Simulation summary

| crystal | space group | system | theory | volume [Å³ per atom] | experiment |
|---|---|---|---|---|---|
| niobium diphosphide | No. 191 | - | PET-MAD-S 1.6 (machine-learned potential) | 14.8 | - |
| MgGeN2 | P3m1 | +1.6% biaxial strain in the (0001) plane | DFT (LDA) | 12.2 | - |
| CsCl-type ruthenium aluminide | - | - | DFT-PBE | 13.6 | volume = 13.39 Å³/atom (diffraction) |
| rocksalt lead selenide | No. 225 | +3% uniaxial strain along [001] | WC | 29.6 | unstrained PbSe (Fm-3m): volume = 28.45 Å³/atom (120 K, diffraction) |
| beta-cristobalite silica | No. 122 | at 8 GPa | DFT (r2SCAN) | 11.7 | SiO2 (P3221) at ambient pressure: volume = 12.55 Å³/atom (diffraction) |
| antifluorite sodium selenide | - | - | DFT-PBEsol | 25.9 | volume = 26.31 Å³/atom (diffraction) |
| AuCu3-type YPt$_3$ | - | +1% biaxial strain in the (001) plane | PET-OMAD-S (machine-learned potential) | 16.9 | unstrained YPt3 (Pm-3m): volume = 16.93 Å³/atom (diffraction) |
| rock-salt YS | Fm-3m | - | DFT-PBE | 21.0 | volume = 20.65 Å³/atom (diffraction) |
| Nb6SnSb | Pm-3 | - | DFT-PBEsol | 18.0 | - |
| AgRh$_3$ | No. 221 | - | DFT (LDA) | 14.0 | - |
| Pt2Si | I4/mmm | at 6 GPa | DFT (r2SCAN) | 15.1 | Pt2Si (I4/mmm) at ambient pressure: volume = 15.49 Å³/atom (diffraction) |
| Al$_3$PSb$_2$ | No. 119 | - | DFT-PBEsol | 25.9 | - |
| GaAlN$_2$ | No. 156 | +2.4% biaxial strain in the (0001) plane | RPBE | 11.8 | - |
| Pt$_2$Ga$_3$ | No. 164 | - | DFT-PBEsol | 16.3 | volume = 15.95 Å³/atom (diffraction) |
| B2 ScAg | Pm-3m | - | DFT (r2SCAN) | 19.9 | volume = 19.86 Å³/atom (diffraction) |
| CaAl$_2$Ga$_2$ | No. 164 | - | PET-OMAD-S (machine-learned potential) | 21.8 | CaAl2Ga2 (I4/mmm): volume = 20.16 Å³/atom (diffraction) |
| zincblende aluminum phosphide | - | -2% biaxial strain in the (001) plane | GFN1-xTB (tight binding) | 21.1 | - |
| wurtzite SiGe | - | -2.4% biaxial strain in the (0001) plane | GFN1-xTB (tight binding) | 22.4 | - |
| tetragonal PbTiO3 | P4mm | -0.8% biaxial strain in the (001) plane | DFT-PBEsol | 12.9 | unstrained PbTiO3 (P4mm): volume = 12.67 Å³/atom (158 K, diffraction) |
| Ge3Si | P-4m2 | +4.5% uniaxial strain along [001] | DFT (r2SCAN) | 22.6 | - |
| Cs$_2$HgO$_2$ | No. 139 | - | DFT (LDA) | 26.3 | volume = 27.46 Å³/atom (diffraction) |
| zinc telluride | - | +3% biaxial strain in the (001) plane | DFT (r2SCAN) | 29.1 | unstrained ZnTe (F-43m): volume = 28.22 Å³/atom (diffraction) |
| SrAl$_4$ | No. 139 | - | DFT (r2SCAN) | 22.2 | - |
| cubic BaCl2 | Fm-3m | - | rSCAN | 33.1 | volume = 32.95 Å³/atom (diffraction) |
| YGa$_2$ | No. 191 | - | PET-OMAD-S (machine-learned potential) | 20.2 | volume = 21.05 Å³/atom (diffraction) |
| TiTaN$_2$ | No. 187 | - | DFT-PBEsol | 9.9 | - |
| iridium | - | +2.4% uniaxial strain along [001] | DFT-PBE | 14.7 | unstrained Ir (Fm-3m): volume = 14.15 Å³/atom (diffraction) |
| TaAl | P-3m1 | - | DFT (LDA) | 16.5 | - |
| rutile tin dioxide | - | -0.8% biaxial strain in the (001) plane | DFT (r2SCAN) | 12.0 | unstrained SnO2 (P42/mnm): volume = 11.97 Å³/atom (diffraction) |
| CaCuO2 | P4/mmm | - | PBE+D3 | 11.7 | - |
| thallium bismuth sulfide | No. 166 | at 2 GPa | PET-OMAD-S (machine-learned potential) | 25.0 | TlBiS2 (R-3m) at ambient pressure: volume = 26.59 Å³/atom (295 K, diffraction) |
| strontium nitride hydride | No. 166 | - | DFT (LDA) | 18.6 | - |